DFT results

WSTe (No. 160) | HSE06@PBE | computed band gap: 0.88 eV
RuNiGe2 (Pmn21) | LDA | computed band gap: 0.00 eV
Cs₂PbO₃ (No. 63) | MS2 | computed band gap: 1.98 eV
anatase-type ZrO₂, (001) facet, thickness t = 10.8 Å | HSE06@PBE | computed band gap: 5.09 eV; vs lab value: bulk ZrO2 (P21/c): band gap 5.5 eV
BiSbTe3 (P2/m) | PBE+D3(BJ) (remark: doubtful: the gap is so narrow that the bands may be crossed or inverted) | computed band gap: 0.13 eV
HfTiO4 (C2/m), (100) surface, 5.1 Å film | PBEsol | computed band gap: 2.72 eV; vs lab value: HfTiO4 (orthorhombic, Pbcn): optical gap 3.42 eV (nanostructure, nanocrystalline sputtered film, allowed indirect transition, optical transmission)
AuGaTe₂ (No. 156), (11-20) facet, thickness t = 8.8 Å | PBEsol | computed band gap: 0.88 eV
CuGaOS (No. 156) | PBEsol | computed band gap: 0.00 eV
PbS₂ (No. 140), (100) facet, thickness t = 6.1 Å | PBE | computed band gap: 0.00 eV
WMoSe2S2 (P3m1) | GW (G₀W₀@LDA) (remark: doubtful) | computed band gap: 1.05 eV; vs lab value: WMoSe2S2 (alloy, P63/mmc): optical gap 1.74 eV (nanostructure, UV-Vis absorbance)
Ag₂PdO₂ (No. 71) | LAK | computed band gap: 0.42 eV
Ni₄InSb (No. 187), (11-20) facet, thickness t = 6.3 Å | PBE | computed band gap: 0.00 eV
Co₃Ni (No. 123) | vdW-DF-cx | computed band gap: 0.00 eV
Ag₃Pd (No. 221), (111) facet, thickness t = 9.4 Å | PBE | computed band gap: 0.00 eV
LiAgCl₂ (No. 166), (11-20) facet, thickness t = 3.7 Å | PBEsol | computed band gap: 3.97 eV
Sc₂InGaAl₂N₆ (No. 38) | LDA | computed band gap: 0.67 eV